DFT results

crystal; symmetry; theory; result; expt.
sulvanite copper niobium selenide; P-43m, cubic; DFT (PBEsol); bulk modulus 39 GPa; -
rutile stannic oxide; -; DFT (PBEsol); volume 12.2 Å³/atom; volume 11.91 Å³/atom (diffraction)